Simulation summary

crystal & symmetry & case & theory & calculated minimum direct band gap [eV] & expt. \\
\hline
Na1 Se2 Y1 & R-3m & ε_biax = -2.4% in the (0001) plane & GW (G0W0 from PBEsol) & 3.757 & - \\
zincblende gallium(III) phosphide & F-43m & ε_biax = -0.75% in the (001) plane & GW (G0W0 from PBEsol) & 2.780 & unstrained GaP (zincblende, F-43m): smallest direct gap = 2.78 eV (300 K, at zone centre) \\
magnesium phosphide & P-3m1 & - & GW (G0W0 from PBE) & 2.537 & Mg3P2 (Ia-3): band gap = 1.6 eV (approximate value) \\
Ca1 Mg2 Sb2 & P-3m1 & under 2 GPa & HSE06@PBE & 2.020 & - \\
vacancy-ordered double perovskite cesium tin(IV) chloride & Fm-3m & ε_biax = -0.5% in the (001) plane & DFT-PBEsol & 2.578 & unstrained Cs2SnCl6 (Fm-3m): optical gap = 4.39 eV (powder, UV-vis absorption edge) \\
rubidium azide & P4/mmm & ε_biax = +3% in the (100) plane & r2SCAN+D3(BJ) & 4.137 & - \\
Mg1 Mo1 N2 & P63/mmc & ε_biax = -1% in the (0001) plane & HSE06@PBE & 2.398 & - \\
cesium silver antimony bromide double perovskite & - & - & DFT-PBE & 1.912 & - \\
rutile stannic oxide & - & under 4 GPa & DFT-PBE & 1.187 & SnO2 (P42/mnm): band gap = 3.6 eV (n-type) \\
MgGeN2 & P3m1 & +0.75% biaxial strain in the (0001) plane & HSE06@PBE & 1.358 & MgGeN2 (Pna21): band gap = 4.28 eV (film, optical transmittance) \\
zinc germanium nitride & R-3m & under biaxial strain of -3.6% in the (0001) plane, other dimensions fixed & mBJ & 2.939 & unstrained ZnGeN2 (orthorhombic, Pna21): band gap = 3.3 eV (direct) \\
ordered Al0.5Sc0.25In0.25N & P4mm & - & HSEsol & 1.839 & - \\
antifluorite potassium selenide & - & - & PBE0@PBE & 3.909 & - \\
Sc2InN3 & I4/mmm & - & DFT (LDA) & 0.458 & - \\
As2 Ba1 Ca2 & P-3m1 & - & GLLB-SC & 3.084 & - \\
ordered Ga0.5Al0.5N & R3m & under 4.5 GPa & GW (G0W0 from PBEsol) & 4.300 & - \\
B1 Ga1 P1 Sb1 & P3m1 & - & HSE06@PBE & 1.546 & - \\
Al1 B1 N2 & P-4m2 & ε_biax = +2% in the (110) plane & HSE06@PBE & 4.447 & - \\
beta-cristobalite silicon dioxide & I-42d & -1% uniaxial deformation along [001] & DFT-PBEsol & 5.799 & unstrained SiO2 (P42/mnm): optical gap = 8.75 eV (single crystal, 290 K, optical absorption threshold) \\
CaF2 & Fm-3m & - & PBE+D3(BJ)+SOC & 7.536 & smallest direct gap = 11.7 eV (fluorite, single crystal, Γ15-Γ1 interband transition, above exciton peak, reflection spectra) \\
Al3 As2 P1 & I-4m2 & - & GW (G0W0 from PBEsol) & 2.450 & - \\
cubic diamond (carbon) & - & - & PBE+D2 & 5.601 & smallest direct gap = 7.3 eV (diamond, 298 K) \\
Li2O & Fm-3m & +1.2% biaxial strain in the (111) plane & DFT-PBE & 5.263 & - \\
B1 cesium fluoride & - & - & DFT-HSE06 & 7.528 & - \\
C2 Hf1 Si1 & P3m1 & -2.4% [1-100] uniaxial strain, lateral dimensions fixed & LDA (VWN) & 1.107 & - \\
antifluorite lithium selenide & Fm-3m & -0.8% uniaxial deformation along [001] & HSE06@PBE & 4.418 & - \\
Al2 Ga1 N3 & P3m1 & ε_biax = -2% in the (0001) plane & DFT-HSE06 & 4.433 & Al2 Ga1 N3 (alloy, P63mc): band gap = 4.87 eV (film, optical transmittance and reflectance) \\
O3-NaScO2 & - & - & PW91 & 4.637 & - \\
3C-silicon carbide & F-43m & - & PBE+D3(BJ) & 4.602 & smallest direct gap = 6.0 eV (3C, 298 K) \\
niningerite (magnesium sulphide) & - & - & PBE0 & 5.665 & - \\
Si5 Sn1 & I-4m2 & - & DFT-PBE & 0.327 & - \\
galena (PbS) & Fm-3m & - & B3LYP & 1.471 & smallest direct gap = 0.41 eV (rocksalt, 300 K) \\